A freestanding sheet of NbWReS6 (-0.5% uniaxial strain in its plane, at right angles to a shortest lattice vector) was studied in DFT (PBE), where its a equals 3.211 Å, its lattice parameter b equals 16.57 Å, its mean NN distance equals 2.409 Å, its thickness between the outermost atoms equals 3.215 Å, its d_min(Nb–first shell) equals 2.453 Å and its first-shell Nb bond distance (max.) equals 2.463 Å.

ordered Hf0.4Ti0.6N (C2/m, monoclinic) (+2.25% uniaxial strain along [001], other dimensions held) was studied in DFT (PBE), where its electronic density of states near the Fermi level (within about 0.2 eV) equals 0.410 states/eV per atom, its total energy per atom referenced to zero strain equals 6.836 meV per atom and its uniaxial tensile stress (negative in compression) equals 9.284 GPa.

Within DFT (PBEsol), ZrMo2NbN4 (Cmmm, orthorhombic) is found to have a D_calc of 8.589 g/cm3, a mean NN distance of 2.169 Å, an a of 6.172 Å, a lattice parameter b of 8.730 Å, a cell parameter along the c axis of 3.100 Å and an average distance from the Mo site to its 6 nearest neighbors of 2.186 Å.

Within DFT (PBE), CuO (cupric oxide) (P42/mmc, tetragonal) (-2% uniaxial strain along [110]) is found to have an electronic density of states near the Fermi level (within about 0.2 eV) of 0.565 states/eV per atom, a mean Fermi speed of 2.904 10⁵ m/s, a total energy per atom referenced to zero strain of 0.413 meV per atom and a uniaxial tensile stress (negative in compression) of -0.574 GPa.

PtVGeSi (Pm, monoclinic) (+1.5% biaxial strain in the (001) plane) was studied in rev-vdW-DF2, where its mean atomic volume equals 16 A^3/atom.

Within PET-OMat-S (machine-learned potential), tetragonal zirconia (+1% uniaxial strain along [110], other dimensions held) (remark: without LO-TO splitting) is found to have an ω_max(Γ) of 610 cm^-1. In experiments on unstrained ZrO2 (tetragonal, P42/nmc), the highest zone-centre phonon is 648 cm⁻¹ (powder, Raman spectroscopy).

Ba2LaTaO6 (R-3, rhombohedral) was studied in r2SCAN+rVV10, where its mean atomic volume equals 16 A^3/atom.

K3InF6 (Fm-3m) was studied in DFT (PBEsol), where its calculated minimum vertical band gap equals 5.360 eV.

demicheleite-(Cl) (bismuth sulfochloride) (-4.5% uniaxial strain along [010], other dimensions held) was studied in DFT (LDA), where its hole effective mass mh* harmonically averaged over directions equals 0.479 m_e, its total energy per atom referenced to zero strain equals 13.82 meV per atom and its uniaxial tensile stress (negative in compression) equals -4.308 GPa.

Bi2Te3 (R-3m) (+1% biaxial strain in the (0001) plane) was studied in HSEsol, where its calculated Eg equals 0.4 eV. In the lab, unstrained Bi2Te3 (R-3m) shows a band gap of 0.15 eV (300 K).

Within HSE06@PBE, HfSiC2 (P63mc, hexagonal) (-0.75% biaxial strain in the (0001) plane) is found to have a calculated Eg of 1.6 eV.

Within DFT (PBEsol), Cs2WTlF6 (Fm-3m, cubic) (on the lattice of Rb2WTlF6) is found to have a mean NN distance of 2.341 Å and an average distance from the Cs site to its 12 nearest neighbors of 3.298 Å.

beta-Si3N4 (P63/m) (+1.6% uniaxial strain along [0001]) was studied in DFT (PBE), where its a equals 7.639 Å, its cell parameter along the c axis equals 2.972 Å, its D_calc equals 3.102 g/cm3, its mean NN distance equals 1.744 Å, its d_min(Si–first shell) equals 1.742 Å and its first-shell Si bond distance (max.) equals 1.760 Å. As measured, unstrained Si3N4 (P63/m) has a density of 3.2 g/cm³ (ceramic, hot-pressed, >95% Si3N4). As measured, unstrained Si3N4 (hexagonal, P63/m) has a = 7.608, c = 2.911 Å (298 K, hexagonal form with the shorter c axis).

Within PBE0@PBE, ordered CdSe0.25Te0.75 (P3m1, trigonal) (+1% biaxial strain in the (0001) plane) is found to have a calculated Eg of 1.7 eV.

Within PET-OMat-S (machine-learned potential), LaCeNiO4 (I4mm, tetragonal) (+3% biaxial strain in the (001) plane) (remark: doubtful: it relaxed to a cell whose proportions differ from the given one's by over 8%) is found to have a total energy per atom referenced to zero strain of 14.24 meV per atom and a half-trace of the in-plane stress tensor (compression negative) of 5.424 GPa.

Ti2PdAu (Pmm2, orthorhombic) (+1.5% uniaxial strain along [001], other dimensions held) was studied in DFT (PBE), where its electronic density of states near the Fermi level (within about 0.2 eV) equals 1.127 states/eV per atom, its mean Fermi speed equals 2.642 10⁵ m/s, its total energy per atom referenced to zero strain equals 2.663 meV per atom and its uniaxial tensile stress (negative in compression) equals 3.339 GPa.